DFT results

crystal, space group, system, observed, theory, remark, result
HFeO2, Pmn21, -, "HFeO2 (Pnma): ordered moment 3.64 μB (for Fe, 64.8 K, neutron powder diffraction)", PBEsol, -, density of states within about 0.2 eV of the Fermi level 0.459 states/eV per atom; spin polarisation near the Fermi level -99.67 %; largest spin moment on one atom 0.916 μB
Li2PbSn, "P4/mmm, no. 123", under uniaxial strain of -1.5% in the [110] direction, -, vdW-DF-cx, "doubtful: the k-mesh, or the interpolation on it, may be too coarse", density of states within about 0.2 eV of the Fermi level 0.387 states/eV per atom; mean Fermi velocity 9.866 10⁵ m/s
SrZrGaSb, "Amm2, no. 38", -, -, RPBE, -, density of states within about 0.2 eV of the Fermi level 0.641 states/eV per atom; mean Fermi velocity 3.459 10⁵ m/s
Hf4Zr3Sn, Pmm2, -1.5% uniaxial strain along [010], -, LDA, -, "density of states within about 0.2 eV of the Fermi level 0.874 states/eV per atom; energy relative to the unstrained cell 2.019 meV/atom; uniaxial stress, positive in tension -2.302 GPa"
PtIr2NiSi4, "Pm, no. 6", -, -, LDA, -, density of states within about 0.2 eV of the Fermi level 0.205 states/eV per atom
AsGaSe2Te, "R3m, no. 160", -, -, optB88-vdW, -, density of states within about 0.2 eV of the Fermi level 0.130 states/eV per atom
TaWN2, Pmm2, -0.5% biaxial strain in the (010) plane, -, PBE, -, density of states within about 0.2 eV of the Fermi level 0.386 states/eV per atom; mean Fermi velocity 5.131 10⁵ m/s
HfMoN2, "Pnnm, no. 58", "uniaxial [010] strain of +1%, laterally clamped", -, PBE, -, density of states within about 0.2 eV of the Fermi level 0.413 states/eV per atom
ordered W0.5Mo0.5N, "P63/mmc, no. 194", -, -, PBE, -, density of states within about 0.2 eV of the Fermi level 0.359 states/eV per atom; shear modulus (Hill average) 204.1 GPa; Young's modulus (Hill average) 516.7 GPa; elastic constant C11 608.0 GPa; elastic constant C12 238.4 GPa; elastic constant C13 218.6 GPa
GeSi3C3Sn, "P3m1, no. 156", -, -, PBE, -, density of states within about 0.2 eV of the Fermi level 0.158 states/eV per atom
CrNiAs, "P-62m, no. 189", -, "ordered moment 1.25 μB (powder, for Cr, neutron diffraction)", PBEsol, -, density of states within about 0.2 eV of the Fermi level 0.558 states/eV per atom; spin polarisation near the Fermi level 49.09 %; largest spin moment on one atom 2.721 μB
PtPd2NiSi4, "Pm, no. 6", -, -, r²SCAN, -, density of states within about 0.2 eV of the Fermi level 0.254 states/eV per atom
ordered NiSi0.25Ge0.75, "Pm, no. 6", -2.4% (100) biaxial strain, -, PBE, -, density of states within about 0.2 eV of the Fermi level 0.278 states/eV per atom
Co3NiSi4, "R3, no. 146", -, -, WC, -, density of states within about 0.2 eV of the Fermi level 0.395 states/eV per atom
ThCr2Si2-type LaCo2P2, -, -, "ordered moment 0.44 μB (tetragonal ThCr2Si2-type, for Co, neutron powder diffraction)", PBEsol, -, density of states within about 0.2 eV of the Fermi level 0.741 states/eV per atom; spin polarisation near the Fermi level 35.78 %; largest spin moment on one atom 0.389 μB
epsilon-Ag3Sn, "Pmmn, no. 59", +1.6% (010) biaxial strain, -, PBE+SOC, -, density of states within about 0.2 eV of the Fermi level 0.287 states/eV per atom
In2SbBr, "P-6m2, no. 187", under 1 GPa, -, PBE+D4, -, density of states within about 0.2 eV of the Fermi level 0.332 states/eV per atom
La2Au2GeIn, "P3m1, no. 156", -, -, rSCAN, -, density of states within about 0.2 eV of the Fermi level 0.552 states/eV per atom
La2FeAlO6, "P4/mmm, no. 123", under 10 GPa, -, BLYP, -, density of states within about 0.2 eV of the Fermi level 0.245 states/eV per atom; spin polarisation near the Fermi level -58.82 %
IrCoSi4, "R-3m, no. 166", under 2 GPa, -, revPBE, -, density of states within about 0.2 eV of the Fermi level 0.328 states/eV per atom
Co2Pd2Mn, "R3m, no. 160", -, -, PBEsol, doubtful, density of states within about 0.2 eV of the Fermi level 1.093 states/eV per atom
tungsten phosphide, "I41md, no. 109", under uniaxial strain of +1% in the [100] direction, -, PBE, -, density of states within about 0.2 eV of the Fermi level 0.521 states/eV per atom; mean Fermi velocity 4.867 10⁵ m/s
TiTaCu6, Pmm2, -, -, LDA, -, density of states within about 0.2 eV of the Fermi level 0.492 states/eV per atom
copper monosulfide, "P42/mmc, no. 131", -, -, PW91, -, density of states within about 0.2 eV of the Fermi level 0.390 states/eV per atom; mean Fermi velocity 6.233 10⁵ m/s